Simulation summary

[DFT (r2SCAN)] amorphous multicomponent oxide with In, Ga and Zn cations in a mole ratio of 10:1:1, O atom (bonded to 3 In; 3.26 Å from the defect) at interstitial H (charge +1; as a hydroxyl; nearest metals In at 2.5 Å, In at 2.7 Å, Zn at 2.7 Å, In at 2.9 Å and In at 3.1 Å) (remark: such values missed their lab check; a learned potential made the glass): NQCC C_Q for ¹⁷O = 5.28 MHz, EFG tensor asymmetry = 0.06
[r²SCAN-D4/SMD//B3LYP-D4 with 12 explicit outer waters] acid dissociation C6H10NO6⁺ ⇌ C6H9NO6 + H⁺ in water, ligand, in any protonation state: nitrilotriacetate (remark: the method's mean absolute error on like measurements is 2.0 log units; a structure keeps a stray imaginary mode): acid ionization constant (pK_a) at 25 °C = 0.0
[B3LYP-D4/C-PCM] the first transition state in the aqueous cleavage of the Si-F bond of Si(OSiH3)3-F (a cluster model of fluorinated SiO2) by water (helped by NH3), 3 further explicit waters, etchant at 1 mol/L, associative path; at this point: Si-O forms: Si–F_LG distance (LG: leaving group) = 1.657 angstrom, imaginary frequency magnitude = 125 1/cm, Si···O distance for the bond being formed = 2.265 angstrom, angle between the incoming and leaving groups at the reaction center = 179 deg
[BEEF-vdW on rev-vdW-DF2 geometries] (110) face of bare tungsten, ordered monolayer of the phosphonic acid C12H24F3O3P (R-PO(OH)2 → RPO3H* + ½ H2, R = 12,12,12-trifluorododecyl), 4.04 molecules per nm², 2 per cell (remark: this kind of calculation missed its lab check; such changes were mostly too negative): Φ_coated − Φ_uncoated = -1.70 eV
[HISS + one-dimensional multiphonon theory with HSE06 coupling] sapphire (Al2O3), substitutional Rh impurity at the Al site (Rh_Al), net spin 2 μB at charge +2 and 1 μB at charge +1 (remark: depends on where the coupling is taken; such values missed their lab check badly, and real capture can be far faster): direct MPE hole capture cross section at 300 K (initial charge +1) = 6.2e-20 cm²
[CCSD(T)//ωB97X-D3(BJ)] gas-phase dissociative electron attachment e⁻ + AlMe2(SH) → AlMe2 + SH⁻ (remark: not checked against measurements): 0 K thermochemical threshold energy = 1.97 eV
[ωB97X-D3(BJ)] intermediate species in the vapor-phase ligand exchange of ScBr3 with AlH(CH3)2 producing ScHBr2 and Al(CH3)2Br, singlet, with both the old and the new bonds: scissile Sc–Br bond distance = 2.54 angstrom, MBO(Sc–Br) for the bond broken during the reaction = 0.72, scissile Al–H bond distance = 1.71 angstrom, MBO(Al–H) for the bond broken during the reaction = 0.43, Sc–H distance (bond formed in the reaction) = 1.92 angstrom, Mayer bond order of the new Sc–H bond made by the reaction = 0.52
[PBE0-D3(BJ)//ωB97X-D3(BJ)] gas-phase dissociative ionization e⁻ + Ga(OiPr) → Ga⁺ + OiPr + 2 e⁻ (remark: not checked against measurements): 0 K thermochemical threshold energy = 10.02 eV
[optB88-vdW//rev-vdW-DF2] B4Ta3 [Immm, orthorhombic] (remark: not checked against measurements): Gibbs formation energy at 200 °C, harmonic phonons = -0.711 eV atom⁻¹, Gibbs formation energy at 300 °C, harmonic phonons = -0.708 eV atom⁻¹, Gibbs formation energy at 400 °C, harmonic phonons = -0.705 eV atom⁻¹
[LAK on r²SCAN geometries] amorphous multicomponent oxide with In, Ga and Zn cations in a mole ratio of 2:1:1, In atom (bonded to 5 O at 2.04 to 2.27 Å), defect-free, quenched sample 6 (remark: such values missed their lab check, which had only other elements; a learned potential made the glass): ¹¹⁵In quadrupole coupling C_Q (eQV_zz/h) = 196 MHz
[DFT-PBEsol] rock-salt SnAs [Fm-3m] (remark: not checked against measurements; the phonons aren't converged): electron-phonon interaction constant lambda = 0.467, transport e-ph coupling strength λ_tr = 0.515, ω_ln (log-averaged phonon frequency) = 13.7 meV; vs experiment: electron–phonon coupling constant = 0.66 (single crystal, by McMillan's formula, inverted McMillan equation from Tc and calorimetric Debye temperature)
[ωB97M-V/SMD//B3LYP-D4] Si–N bond scission by aqueous HF/CH3COOH in the SiN_x model cluster Si(NH2)2(OH)-NHSiH3, 3 further explicit waters, etchant at 1 mol/L, its parts already together, associative path (remark: this method missed its lab check): electronic energy of INT3 (adduct) relative to the separated reactants = -135.2 kJ mol⁻¹, electronic energy of the fourth transition state relative to the separated reactants (2 H transfers) = -88.9 kJ/mol, relative electronic energy of intermediate 4 (adduct, separated reactants = 0) = -177.0 kJ mol⁻¹, electronic energy of TS5 (Si–N bond cleavage) relative to the separated reactants = -139.9 kJ mol⁻¹, electronic energy ΔE of the product complex referenced to the free reactants = -171.4 kJ mol⁻¹
[DD-PBE0 on HSE06 geometries] zinc-blende GaAs [F-43m], Ga on As's site, charge +1, spin 3/2, about Td symmetry, nucleus: Ga with 4 Ga at 2.56 to 2.59 Å, part of the defect and with the most spin (remark: the ground state is unsure): N↑ − N↓ in the atom's Voronoi cell = 0.693 electrons
[rev-vdW-DF2] stepped Ir(211) with one Ir atom at a depth of 2.2 Å replaced by P (remark: this method missed its lab check on pure metals; metastable, as the impurity lies over 1 eV lower away from the site): substitution energy of P for Ir (P referenced to gas-phase PH3 minus 3/2 H2, Ir to solid Ir) = 0.37 eV, segregation energy relative to the equivalent site 4.6 Å below the surface (negative if this site is favored) = -0.70 eV
[r²SCAN+rVV10] amorphous SiO2 with 4.1 OH/nm², MoO2Cl2 adsorbed on a full inhibitor layer of trimethoxy(phenyl)silane (bound by SiPh(OMe)3 + H* → SiC8H11O2* + CH4O; 2.1 per nm²), less one molecule per cell,, 1.45 nm² cell (remark: not checked against measurements; one patch of a glass that a learned potential made; the reference layer relaxed to a lower form; the slab has a lower form): molecular E_ads, negative for exothermic adsorption = -0.96 eV
[RPBE//rev-vdW-DF2] elementary step TaI2(ads) + H(ads) → TaI(ads) + HI(ads) on the Al-terminated (110) surface of Al3Ta (remark: this method puts whole depositions too far uphill): reaction energy for separately adsorbed reactants and products = 1.74 eV